## La4Ti3O12 in R-3
PBE0 results
calculated maximum gap around the Fermi energy: 5.328 eV
calculated occupied-unoccupied gap: 5.328 eV
experiment: band gap = 3.95 eV (powder, diffuse reflectance onset)

## BaYSe2F in P4/mmm, point defect In(Y), 1 in 8
HSE06 results
calculated maximum gap around the Fermi energy: 2.277 eV
calculated occupied-unoccupied gap: 2.277 eV

## chalcopyrite magnesium silicon arsenide, point defect Hf(Mg), 1 in 10
HSE06 results
calculated maximum gap around the Fermi energy: 1.138 eV
calculated occupied-unoccupied gap: 0.295 eV
total spin moment ms of the cell: 2 μB
largest atomic spin magnetic moment: 0.845 μB
experiment: undoped MgSiAs2 (I-42d): band gap = 1.83 eV

## Hf3ZrTiSe10, point defect S(Se) (site 2 of 10) in a sheet, 1 in 20
HSE06 results
calculated maximum gap around the Fermi energy: 1.014 eV
calculated occupied-unoccupied gap: 1.014 eV

## Mg4Sn3Ge3O16 in P3m1, neutral H interstitial, 26-atom cell
r2SCAN results
calculated maximum gap around the Fermi energy: 2.799 eV
calculated occupied-unoccupied gap: 0.000 eV

## rubidium silver bismuth chloride (Rb2AgBiCl6) in I4/m, point defect Se(Cl) (4-fold site), 1 in 18
LDA results
calculated maximum gap around the Fermi energy: 1.634 eV
calculated occupied-unoccupied gap: 0.000 eV

## Cs2ZnSnTe4 in I-42m
PBEsol results
calculated maximum gap around the Fermi energy: 0.711 eV
calculated occupied-unoccupied gap: 0.711 eV

## Cs2Cd2SPo2 in C2/m, neutral point defect Cd(Po), 28-atom cell
r2SCAN results
calculated maximum gap around the Fermi energy: 0.529 eV
calculated occupied-unoccupied gap: 0.000 eV

## FeSeS in P21/c, neutral point defect S(i), 24-atom cell
GW (G0W0 from r2SCAN) results
calculated maximum gap around the Fermi energy: 0.890 eV
calculated occupied-unoccupied gap: 0.890 eV

## silicon (Si) in P2221, point defect As(Si) (site 7 of 7), 1 in 36
HSE06 results
calculated maximum gap around the Fermi energy: 1.403 eV
calculated occupied-unoccupied gap: 0.000 eV
experiment: undoped Si (diamond structure, Fd-3m): band gap = 1.12 eV

## Mg2PbSnS4 in P2/m, neutral point defect Sn(i), 32-atom cell
HSE06 results
calculated maximum gap around the Fermi energy: 0.616 eV
calculated occupied-unoccupied gap: 0.616 eV

## triclinic niobium trisulfide, point defect Pb(Nb) (site 1 of 2), 1 in 8
HSE06+D3(BJ) results
calculated maximum gap around the Fermi energy: 0.551 eV
calculated occupied-unoccupied gap: 0.000 eV
experiment: undoped NbS3 (P-1): band gap = 1.0 eV (photoconduction edge)